Calculations on BiSeCl in Pnma (at 6 GPa) with PBE0@PBE yield a theoretical smallest direct gap of 2.621 eV.
With DFT-LDA, we obtain for MgPbSSe in R3m (-2.4% biaxial strain in the (11-20) plane) a theoretical smallest direct gap of 0.977 eV.
With HSEsol, we obtain for BiAlO3 in R3 a theoretical smallest direct gap of 3.775 eV.
With PBEsol+D3(BJ), we obtain for Mg₂CdHgTe₄ in Cm, No. 8 ((001) in-plane biaxial strain of -0.75%) a theoretical smallest direct gap of 0.997 eV.
With HSE06@PBE, we obtain for 3R-MoS2 in R3m (+0.75% biaxial strain in the (0001) plane) a theoretical smallest direct gap of 2.177 eV.
Calculations on 2H-WSe₂ (under biaxial strain of -2.25% in the (0001) plane, other dimensions fixed) with HSE06@PBE yield a theoretical smallest direct gap of 2.249 eV. In the lab, unstrained WSe2 (P63/mmc) shows a smallest direct gap of 1.62 eV (300 K, piezoreflectance).
Calculations on ScNbO₄ in P4̄m2, No. 115 (in the YNbO₄ lattice) with B3LYP yield a theoretical smallest direct gap of 3.671 eV. When unstrained ScNbO4 (monoclinic wolframite-type, P2/c) is measured, the band gap is 4.8 eV (powder, UV-vis diffuse reflectance).
Calculations on YTaO4 in P-4m2 with GW (G0W0 from PBE) yield a theoretical smallest direct gap of 4.141 eV. Measurements on YTaO4 (C2/c) find a band gap of 5.0 eV (transmittance).
Calculations on wurtzite MgS in P63mc (+1.6% biaxial strain in the (0001) plane) with PBE0@PBE yield a theoretical smallest direct gap of 4.979 eV.
Calculations on Tl₃BiF₆ in Fm3̄m, No. 225 (at 1 GPa) with DFT-LDA yield a theoretical smallest direct gap of 2.413 eV.
With HSE, we obtain for a sheet of GeSb₂Te₄ (uniaxially strained by +1% along a shortest lattice vector) a theoretical smallest direct gap of 0.672 eV.
Calculations on cubic perovskite CsSrF₃ with HSE yield a theoretical smallest direct gap of 8.459 eV.
With HSE06@PBE, we obtain for Cs₂FI in R3̄m, No. 166 a theoretical smallest direct gap of 4.503 eV.
Calculations on InGa₃PAs₃ in Pm, No. 6 with GGA-PBEsol (remark: doubtful: the gap is so narrow that the bands may be crossed or inverted) yield a theoretical smallest direct gap of 0.142 eV.
With HSE06@PBE, we obtain for zavaritskite (BiOF) in P4/nmm, No. 129 a theoretical smallest direct gap of 4.568 eV. As measured, it has a band gap of 3.4 eV.
With HSE06@PBE, we obtain for cubic SrZrO₃ in Pm3̄m, No. 221 a theoretical smallest direct gap of 5.553 eV.